compound	symmetry	system	theory	remark	result	experiment
PdNiPt₂O₈	P1̄, triclinic	-	HSE12	-	calculated minimum direct band gap 2.244 eV	-
titanite-type CaGe₂O₅	C2/c, monoclinic	+5.4% shear deformation between [100] and [010]	PBEsol0	-	calculated minimum direct band gap 5.285 eV	-
C10H14O4Ni	P-1	-	r²SCAN+rVV10	-	calculated minimum direct band gap 1.810 eV	-
ordered Si₀.₅Ge₀.₅	P6̄m2, hexagonal	+1.5% equibiaxial strain in (101̄0), other strain components zero	evGW0@r²SCAN	-	calculated minimum direct band gap 1.343 eV	-
C₅H₁₀N₁₀O₂	P1̄, triclinic	-	r²SCAN+D3(BJ)	doubtful: the cell isn't fully relaxed	calculated minimum direct band gap 3.605 eV	-
Ba2Ag2ZnO2Se2	I4/mmm	-	TASK	-	calculated minimum direct band gap 1.557 eV	-
ordered Cd₀.₅Zn₀.₅SnO₂	Imm2, orthorhombic	-	r²SCANh	-	calculated minimum direct band gap 1.608 eV	-
MgCu2SiS4	Pmn21	-0.75% biaxial strain in the (100) plane	HSE06	-	calculated minimum direct band gap 3.122 eV; total energy per atom referenced to zero strain 0.843 meV per atom; mean in-plane normal stress in the tension-positive convention -0.932 GPa	unstrained MgCu2SiS4 (Pmn21): band gap = 3.2 eV (powder, UV/Vis/NIR diffuse reflectance)